Computed values

With GGA-PBEsol, we obtain for WV<sub>4</sub>C<sub>5</sub> (No. 187) (remark: doubtful) a phonon resistivity ρ<sub>ph</sub> perpendicular to c at T = 300 K of 62.59 μΩ-cm, a c-axis ρ<sub>e</sub>-ph at 300 K of 257.0 μΩ-cm, an electron-phonon coupling constant λ of 1.345 and an electron mean free path λ (300 K) of 1.172 nm.

With r²SCAN, we obtain for BaAl<sub>2</sub>H<sub>2</sub> (No. 164) (at the lattice parameters of BaGa<sub>2</sub>H<sub>2</sub>) (remark: doubtful) a phonon resistivity ρ<sub>ph</sub> perpendicular to c at T = 300 K of 25.79 μΩ-cm, a c-axis ρ<sub>e</sub>-ph at 300 K of 39.73 μΩ-cm, an electron-phonon coupling constant λ of 0.086 and an electron mean free path λ (300 K) of 34.90 nm.

With r²SCAN, we obtain for La<sub>2</sub>Ni<sub>3</sub>Si (No. 187) a phonon resistivity ρ<sub>ph</sub> perpendicular to c at T = 300 K of 31.99 μΩ-cm, a c-axis ρ<sub>e</sub>-ph at 300 K of 70.96 μΩ-cm, an electron-phonon coupling constant λ of 0.258 and an electron mean free path λ (300 K) of 5.844 nm.

With r²SCAN, we obtain for HfGe (No. 194) (atoms initially in the NiAs-type arrangement) a phonon resistivity ρ<sub>ph</sub> perpendicular to c at T = 300 K of 26.75 μΩ-cm, a c-axis ρ<sub>e</sub>-ph at 300 K of 24.17 μΩ-cm, an electron-phonon coupling constant λ of 0.278 and an electron mean free path λ (300 K) of 11.62 nm. When HfGe (Pnma) is measured, the resistivity is 160 μΩ cm (polycrystal, 293 K, four-probe).

With GGA-PBEsol, we obtain for Ta2WMoC4 (P3m1) (on the lattice of Ta2WMoN4) a phonon resistivity ρ<sub>ph</sub> perpendicular to c at T = 300 K of 42.89 μΩ-cm, a c-axis ρ<sub>e</sub>-ph at 300 K of 90.18 μΩ-cm, an electron-phonon coupling constant λ of 1.032 and an electron mean free path λ (300 K) of 1.998 nm.

With r²SCAN, we obtain for Nb<sub>4</sub>Mo (No. 87) a phonon resistivity ρ<sub>ph</sub> perpendicular to c at T = 300 K of 19.30 μΩ-cm, a c-axis ρ<sub>e</sub>-ph at 300 K of 14.74 μΩ-cm, an electron-phonon coupling constant λ of 0.951 and an electron mean free path λ (300 K) of 3.768 nm.

With r²SCAN, we obtain for Hf3TaC2N2 (P4/mmm) a phonon resistivity ρ<sub>ph</sub> perpendicular to c at T = 300 K of 27.13 μΩ-cm, a c-axis ρ<sub>e</sub>-ph at 300 K of 28.41 μΩ-cm, an electron-phonon coupling constant λ of 0.950 and an electron mean free path λ (300 K) of 4.054 nm.

With r²SCAN, we obtain for LuO (P63/mmc) a phonon resistivity ρ<sub>ph</sub> perpendicular to c at T = 300 K of 63.19 μΩ-cm, a c-axis ρ<sub>e</sub>-ph at 300 K of 21.83 μΩ-cm, an electron-phonon coupling constant λ of 0.770 and an electron mean free path λ (300 K) of 3.692 nm.

With GGA-PBEsol, we obtain for Nb<sub>3</sub>Cu<sub>2</sub> (No. 139) (at the lattice parameters of V<sub>3</sub>Cu<sub>2</sub>) a phonon resistivity ρ<sub>ph</sub> perpendicular to c at T = 300 K of 13.18 μΩ-cm, a c-axis ρ<sub>e</sub>-ph at 300 K of 17.32 μΩ-cm, an electron-phonon coupling constant λ of 0.540 and an electron mean free path λ (300 K) of 6.556 nm.

With r²SCAN, we obtain for MgNi<sub>2</sub>Al (No. 194) a phonon resistivity ρ<sub>ph</sub> perpendicular to c at T = 300 K of 9.566 μΩ-cm, a c-axis ρ<sub>e</sub>-ph at 300 K of 12.85 μΩ-cm, an electron-phonon coupling constant λ of 0.318 and an electron mean free path λ (300 K) of 9.674 nm.

Calculations on BaSrZn2SiGa (P3m1) (on the lattice of BaSrZn2SiSn) with r²SCAN yield a phonon resistivity ρ<sub>ph</sub> perpendicular to c at T = 300 K of 56.21 μΩ-cm, a c-axis ρ<sub>e</sub>-ph at 300 K of 260.6 μΩ-cm, an electron-phonon coupling constant λ of 0.459 and an electron mean free path λ (300 K) of 3.644 nm.

Calculations on LaZnGa<sub>2</sub>Al<sub>4</sub> (No. 123) with r²SCAN yield a phonon resistivity ρ<sub>ph</sub> perpendicular to c at T = 300 K of 15.12 μΩ-cm, a c-axis ρ<sub>e</sub>-ph at 300 K of 39.94 μΩ-cm, an electron-phonon coupling constant λ of 0.348 and an electron mean free path λ (300 K) of 10.85 nm.

Calculations on AgCu<sub>2</sub>InS<sub>4</sub> (No. 121) with r²SCAN yield a phonon resistivity ρ<sub>ph</sub> perpendicular to c at T = 300 K of 41.47 μΩ-cm, a c-axis ρ<sub>e</sub>-ph at 300 K of 34.78 μΩ-cm, an electron-phonon coupling constant λ of 0.376 and an electron mean free path λ (300 K) of 4.929 nm.

Calculations on IrCu (No. 99) with r²SCAN yield a phonon resistivity ρ<sub>ph</sub> perpendicular to c at T = 300 K of 15.65 μΩ-cm, a c-axis ρ<sub>e</sub>-ph at 300 K of 26.66 μΩ-cm, an electron-phonon coupling constant λ of 0.361 and an electron mean free path λ (300 K) of 5.654 nm.

With r²SCAN, we obtain for YTi2Ga4 (I4/mmm) a phonon resistivity ρ<sub>ph</sub> perpendicular to c at T = 300 K of 53.60 μΩ-cm, a c-axis ρ<sub>e</sub>-ph at 300 K of 26.09 μΩ-cm, an electron-phonon coupling constant λ of 0.446 and an electron mean free path λ (300 K) of 4.545 nm.

With r²SCAN, we obtain for Hf<sub>4</sub>GaAlN<sub>2</sub> (No. 187) (at the lattice parameters of Ti<sub>4</sub>GaAlN<sub>2</sub>) a phonon resistivity ρ<sub>ph</sub> perpendicular to c at T = 300 K of 15.41 μΩ-cm, a c-axis ρ<sub>e</sub>-ph at 300 K of 23.17 μΩ-cm, an electron-phonon coupling constant λ of 0.323 and an electron mean free path λ (300 K) of 9.234 nm.

With GGA-PBEsol, we obtain for Zr4V2CN5 (P3m1) (remark: doubtful) a phonon resistivity ρ<sub>ph</sub> perpendicular to c at T = 300 K of 98.06 μΩ-cm, a c-axis ρ<sub>e</sub>-ph at 300 K of 79.21 μΩ-cm, an electron-phonon coupling constant λ of 0.363 and an electron mean free path λ (300 K) of 3.071 nm.

With r²SCAN, we obtain for BaMoRuAs2 (I-4m2) (remark: doubtful) a phonon resistivity ρ<sub>ph</sub> perpendicular to c at T = 300 K of 103.2 μΩ-cm, a c-axis ρ<sub>e</sub>-ph at 300 K of 1165 μΩ-cm, an electron-phonon coupling constant λ of 0.978 and an electron mean free path λ (300 K) of 1.428 nm.

With r²SCAN, we obtain for W<sub>5</sub>Mo (No. 123) (at the lattice parameters of Nb<sub>5</sub>Mo) a phonon resistivity ρ<sub>ph</sub> perpendicular to c at T = 300 K of 8.974 μΩ-cm, a c-axis ρ<sub>e</sub>-ph at 300 K of 9.454 μΩ-cm, an electron-phonon coupling constant λ of 0.337 and an electron mean free path λ (300 K) of 12.10 nm.

With r²SCAN, we obtain for Hf<sub>3</sub>ZrC<sub>2</sub>S<sub>2</sub> (No. 156) a phonon resistivity ρ<sub>ph</sub> perpendicular to c at T = 300 K of 12.47 μΩ-cm, a c-axis ρ<sub>e</sub>-ph at 300 K of 26.88 μΩ-cm, an electron-phonon coupling constant λ of 0.157 and an electron mean free path λ (300 K) of 20.82 nm.

With r²SCAN, we obtain for Ti<sub>3</sub>AlC<sub>2</sub>N<sub>2</sub> (No. 156) a phonon resistivity ρ<sub>ph</sub> perpendicular to c at T = 300 K of 36.61 μΩ-cm, a c-axis ρ<sub>e</sub>-ph at 300 K of 20.36 μΩ-cm, an electron-phonon coupling constant λ of 0.302 and an electron mean free path λ (300 K) of 7.187 nm.

Calculations on MgRh<sub>6</sub>Si<sub>4</sub> (No. 187) with r²SCAN yield a phonon resistivity ρ<sub>ph</sub> perpendicular to c at T = 300 K of 27.07 μΩ-cm, a c-axis ρ<sub>e</sub>-ph at 300 K of 22.02 μΩ-cm, an electron-phonon coupling constant λ of 0.264 and an electron mean free path λ (300 K) of 8.393 nm.

With GGA-PBEsol, we obtain for Ta<sub>2</sub>GaC MAX phase a phonon resistivity ρ<sub>ph</sub> perpendicular to c at T = 300 K of 13.76 μΩ-cm, a c-axis ρ<sub>e</sub>-ph at 300 K of 42.52 μΩ-cm, an electron-phonon coupling constant λ of 0.385 and an electron mean free path λ (300 K) of 7.693 nm.

With r²SCAN, we obtain for HfIrRh<sub>2</sub> (No. 123) a phonon resistivity ρ<sub>ph</sub> perpendicular to c at T = 300 K of 10.73 μΩ-cm, a c-axis ρ<sub>e</sub>-ph at 300 K of 9.093 μΩ-cm, an electron-phonon coupling constant λ of 0.351 and an electron mean free path λ (300 K) of 9.214 nm.

Calculations on CaAuCuSi<sub>2</sub> (No. 119) with r²SCAN yield a phonon resistivity ρ<sub>ph</sub> perpendicular to c at T = 300 K of 12.22 μΩ-cm, a c-axis ρ<sub>e</sub>-ph at 300 K of 8.187 μΩ-cm, an electron-phonon coupling constant λ of 0.275 and an electron mean free path λ (300 K) of 14.08 nm.

With r²SCAN, we obtain for Ti6AlSiC4 (P-6m2) a phonon resistivity ρ<sub>ph</sub> perpendicular to c at T = 300 K of 20.65 μΩ-cm, a c-axis ρ<sub>e</sub>-ph at 300 K of 69.53 μΩ-cm, an electron-phonon coupling constant λ of 0.311 and an electron mean free path λ (300 K) of 8.314 nm.

Calculations on TaWRu<sub>3</sub>Co<sub>3</sub> (No. 99) with r²SCAN yield a phonon resistivity ρ<sub>ph</sub> perpendicular to c at T = 300 K of 13.65 μΩ-cm, a c-axis ρ<sub>e</sub>-ph at 300 K of 22.32 μΩ-cm, an electron-phonon coupling constant λ of 0.295 and an electron mean free path λ (300 K) of 7.444 nm.

Calculations on RuCu<sub>2</sub>Al<sub>3</sub> (No. 123) with r²SCAN yield a phonon resistivity ρ<sub>ph</sub> perpendicular to c at T = 300 K of 6.118 μΩ-cm, a c-axis ρ<sub>e</sub>-ph at 300 K of 8.830 μΩ-cm, an electron-phonon coupling constant λ of 0.181 and an electron mean free path λ (300 K) of 26.01 nm.

Calculations on Zr<sub>3</sub>NiAgCuAl<sub>3</sub> (No. 174) with r²SCAN (remark: doubtful) yield a phonon resistivity ρ<sub>ph</sub> perpendicular to c at T = 300 K of 235.4 μΩ-cm, a c-axis ρ<sub>e</sub>-ph at 300 K of 45.42 μΩ-cm, an electron-phonon coupling constant λ of 0.395 and an electron mean free path λ (300 K) of 3.634 nm.

Calculations on TiCuAl2 (P4/mmm) with r²SCAN yield a phonon resistivity ρ<sub>ph</sub> perpendicular to c at T = 300 K of 12.69 μΩ-cm, a c-axis ρ<sub>e</sub>-ph at 300 K of 8.519 μΩ-cm, an electron-phonon coupling constant λ of 0.193 and an electron mean free path λ (300 K) of 13.16 nm.

With r²SCAN, we obtain for Sc<sub>2</sub>TiNbGe<sub>2</sub> (No. 115) a phonon resistivity ρ<sub>ph</sub> perpendicular to c at T = 300 K of 55.11 μΩ-cm, a c-axis ρ<sub>e</sub>-ph at 300 K of 85.66 μΩ-cm, an electron-phonon coupling constant λ of 0.304 and an electron mean free path λ (300 K) of 3.661 nm.

With r²SCAN, we obtain for ZrVB<sub>4</sub> (No. 191) (SL with (m, n) = (2, 2)) a phonon resistivity ρ<sub>ph</sub> perpendicular to c at T = 300 K of 10.74 μΩ-cm, a c-axis ρ<sub>e</sub>-ph at 300 K of 22.77 μΩ-cm, an electron-phonon coupling constant λ of 0.286 and an electron mean free path λ (300 K) of 12.36 nm.